First-principles data

## tetragonal NiFe (P4mm, #99), biaxial ε_∥ = -1.5%, (001) plane
DFT (PBEsol) results
electronic density of states near the Fermi level (within about 0.2 eV): 0.755 states/eV per atom
spin polarization near E_F: -43.14 %
maximum atom-resolved spin moment: 2.652 μB
experiment: unstrained NiFe (alloy, Fm-3m): ordered moment 2.6 μB (for Fe, neutron diffuse scattering)

## tetragonal Mg₂PdZn (P4/mmm, #123), under uniaxial strain of +1% in the [001] direction, other dimensions fixed
DFT-LDA results
remark: doubtful
Fermi velocity averaged over the Fermi surface: 9.517 10⁵ m/s